According to DFT (PBEsol), LuIn3C6N12 (R3) has an E_f of -0.18 eV/atom.
As measured, unstrained BeGeN2 (Pmc21) has a band gap of 4.9 eV (powder, diffuse reflectance). At the DSH level, chalcopyrite BeGeN2 (-0.8% biaxial strain in the (100) plane) shows a theoretical electronic band gap of 5.00 eV.
At the r2SCAN meta-GGA level, Cr2InB (P63/mmc) (remark: without LO-TO splitting) shows a top zone-centre optical mode of 669 1/cm.
At the r²SCAN+rVV10 level, CaNi3B (P4mm) (on the lattice of CaPt3B) (remark: doubtful: a control may not isolate what it is meant to, or may not be quite as described) shows an electronic DOS in a window of about ±0.2 eV centered on the Fermi energy of 0.592 states/eV per atom.
According to MACE-MPA-0 (machine-learned potential), Sr4Ta2O9 (P63/m) has an E_f of -3.17 eV/atom.
At the SCAN+rVV10 level, In2Al2SbAs3 (Cm) shows a theoretical electronic band gap of 0.64 eV.
According to DD-RSH-CAM+SOC, MgY2O4 (Fd-3m) has a theoretical electronic band gap of 7.17 eV.
According to DFT (PBEsol), Lu2TeSeH2 (P-6m2) (2 + 2 superlattice) has an E_f of -1.26 eV/atom.
At the DFT (PBEsol) level, CsZnAs (C2/m) (at 4 GPa) shows a cell volume per atom of 27.2 A^3/atom.
At the Stillinger-Weber (force field) level, HgZn7S6Se2 (P3m1) shows a G_Hill of 28.84 GPa, a VRH Young's modulus of 77.49 GPa, an elastic constant C11 of 119.2 GPa, an elastic constant C12 of 61.78 GPa, an elastic constant C13 of 61.62 GPa and an elastic constant C33 of 135.3 GPa.
According to GAM, TiV3Rh2Pt2 (Fmmm) has an E_f of -0.42 eV/atom.
At the DFT (PBEsol) level, ordered GeSe0.25Te0.75 (P4/mmm) shows an elastic constant C44 of 24.89 GPa, a ν_H of 0.209, a polycrystalline longitudinal elastic wave velocity v_l of 4.212 km/s, a transverse sound velocity v_t of the polycrystalline aggregate of 2.554 km/s and a Debye characteristic temperature from elastic data of 288.3 K.